Simulation summary

According to PBEsol, In2GaAlN4 (Cm, No. 8) has a volume per atom of 13.1 Å³/atom.
At the RPBE level, TaSSe (P-3m1) (P-3m1 order with 10% unlike pairs) shows a calculated electronic band gap of 0.00 eV. Measurements on TaSSe (1T, P-3m1) find a band gap of 0 eV (a metal, no gap).
At the PBEsol level, PdTiSi$_2$ (P4/mmm) (at the lattice parameters of TiNiSi$_2$) shows an average nearest-neighbor distance of 2.571 Å and a mean Pd-site bond distance (CN = 12) of 2.603 Å.
According to PBE+D3, β-CuCl (remark: without LO-TO splitting) has a highest optical phonon frequency at Γ of 267 cm^-1. Experimentally, CuCl (F-43m) has a highest zone-centre phonon of 166 cm⁻¹ (4.2 K, inelastic neutron scattering).
According to PET-OMAD-S (machine-learned potential), ferroelectric NbLiO$_3$ (R3c) (ε$_{biax}$ = +0.8% in the (10$\bar{1}$0) plane) has an E(ε) − E(0) of 1.004 meV atom⁻¹ and a mean biaxial stress (tension positive) of 1.877 GPa.
At the PBEsol level, Ag$_2$Co$_2$MnMg (P2$_1$/m) (-2.25% strain applied along the [001] axis) shows an a-axis length of 5.286 Å, a unit-cell edge length b of 4.040 Å, a length of lattice vector c of 7.870 Å, a crystal density of 8.273 g/cm3, an average nearest-neighbor distance of 2.464 Å and a minimum first-shell distance around Mg of 2.542 Å.
According to PET-OMAD-S (machine-learned potential), AlScIn$_2$N$_4$ (Pm) (ε$_{biax}$ = +1% in the (100) plane) has an E(ε) − E(0) of 2.423 meV atom⁻¹ and a mean biaxial stress (tension positive) of 2.731 GPa.
According to rSCAN, TiO$_2$ (P4$_2$/nmc) has a calculated electronic band gap of 2.85 eV. Measurements on TiO2 (TiO2(B)) find a band gap of 3.0 eV (n-type).
According to MACE-MPA-0 (machine-learned potential), TiTa$_2$C$_2$Si (I4mm) has a formation energy from the elements of -0.42 eV/atom.
At the GFN1-xTB (tight binding) level, TiSi$_7$C$_8$ (P3m1) (ε$_{biax}$ = -3% in the (0001) plane) shows a volume per atom of 10.8 Å³/atom.
At the PET-OMat-S (machine-learned potential) level, ordered RuGe$_{0.5}$Si$_{0.5}$ (P2$_1$/m) shows a polycrystalline shear modulus in the Voigt-Reuss-Hill approximation of 87.89 GPa, a Young's modulus (Voigt–Reuss–Hill average) of 228.9 GPa, a Voigt-Reuss-Hill Poisson ratio ν$_{VRH}$ of 0.302, a longitudinal wave speed c$_L$ in a polycrystal of 5.943 km s⁻¹, an isotropic aggregate V$_S$ of 3.165 km s⁻¹ and an elastic Debye temperature θ$_D$ of 433.4 K.
According to PBE, a 2D form of InSbSe$_3$ has an in-plane ⟨Y$_{2D}$⟩ of 31.40 N/m.
According to PET-OMat-S (machine-learned potential), ordered Ge$_{1.5}$Si$_{1.5}$N$_4$ (C2) (ε$_{biax}$ = +2% in the (010) plane) has an E(ε) − E(0) of 8.656 meV atom⁻¹ and a mean biaxial stress (tension positive) of 6.397 GPa.
At the PBEsol level, PtGe$_3$Se$_2$Te$_2$ (C2/m) shows a formation energy from the elements of -0.10 eV/atom.
At the PBE level, CdAu$_3$ (P6$_3$/mmc) (remark: doubtful) shows a near-Fermi-level density of states (DOS, window half-width ≈ 0.2 eV) of 0.234 states/eV per atom.
At the PBEsol level, SnCs$_2$Br$_3$I$_3$ (R3m) (ε$_{biax}$ = +2% in the (11$\bar{2}$0) plane) shows an effective mass of electrons of 0.24 m_0.